DFT results

Formula  Symmetry  Case  Theory  Theoretical bandgap [eV]  lab value
BaRu2C2  I4/mmm  -  DFT (PBEsol)  0.00  -
GaS  R3̄m, No. 166  +2.25% shear strain between [11-20] and [0001]  DD-RSH-CAM  2.90  GaS (3-layer polytype, R-3m): band gap = 2.55 eV (film, room-temperature photoluminescence)
Ag₈Al  I4/mmm, No. 139  -  PBEsol+D3(BJ)  0.00  -
Cd₆Te₅Se  Cm, No. 8  +2.25% biaxial strain in the (010) plane, other dimensions held  hybrid DFT (HSE06)  1.17  -
RbO₃Cl  P2₁/m, No. 11  on the lattice of KO3Cl  hybrid DFT (HSE06)  7.48  -
Sn₃Ge₂C  I4̄m2, No. 119  +1% uniaxial strain along [001]  OFR2  0.00  -
Ti₃TaIn₂  P3̄m1, No. 164  -  r2SCAN+SOC  0.00  -
SrAgO₂  P4/mmm, No. 123  -  PBEsol+D3(BJ)  0.00  -
Ga₂Al₅As₄Sb₃  R3m, No. 160  -  DFT-LDA  0.00  -
Mg₂CdZnTe₄  P4̄2m, No. 111  -  hybrid DFT (HSE06)  2.40  -
ZnLaAg₂  R3̄m, No. 166  on the lattice of MgLaAg2  hybrid DFT (HSE06)  0.00  -
Mg2ZrPt3  P4/mmm  on the lattice of Mg2TaPt3  hybrid DFT (HSE06)  0.00  -
2H-WSe₂  -  -  HSE06+D3(BJ)  1.49  band gap = 1.2 eV (2H, bulk, indirect)
PbSr3S4  P4/mmm  on the lattice of BaSr3S4  hybrid DFT (HSE06)  2.08  -
Sr4Sb2O  I4mm  +2% uniaxial strain along [001]  TASK  2.05  -
Ba₂NiCu  Amm2, No. 38  on the lattice of Ba2PtCu  hybrid DFT (HSE06)  0.00  -